Computed values

LDA+SOC run on orthorhombic TaRuN₂ (space group Pmm2, No. 25) finished: density of states within about 0.2 eV of the Fermi level = 0.349 states/eV per atom, mean Fermi velocity = 4.219 10⁵ m/s
DFT-LDA run on rhombohedral Cu₃C (space group R-3c, No. 167) (remark: doubtful: it includes the strain energy of another functional's geometry) finished: formation energy = 0.65 eV/atom
DFT-LDA run on orthorhombic V₅Sn (space group Cmmm, No. 65) finished: calculated band gap = 0.00 eV
HSE06 hybrid DFT run on tetragonal BePbSb₂ (space group I-42d, No. 122), biaxially strained by -1% in the (100) plane finished: calculated band gap = 0.00 eV
HSE06 hybrid DFT run on h-boron nitride (space group P6₃/mmc, No. 194), +2.4% [11-20]/[0001] shear strain (remark: doubtful: the step to a band edge, which was taken from another method's bands, may not hold here) finished: calculated smallest direct gap = 5.927 eV; vs experiment: BN (hexagonal (h-BN), P63/mmc): smallest direct gap = 6.4 eV (film, 300 K, photocurrent spectroscopy)
PET-MAD-S 1.6 (machine-learned potential) run on Al3GaO4 (space group P1), -2.4% uniaxial strain along [001] finished: volume = 14.6 Å³/atom
MS0 run on Al2P (space group P-3m1) finished: formation energy = 0.15 eV/atom
optB88-vdW run on Z-phase TaCrN (space group P4/nmm, No. 129), biaxially strained by +1.5% in the (001) plane finished: lowest optical phonon at the zone centre (negative if imaginary) = 103.9 cm⁻¹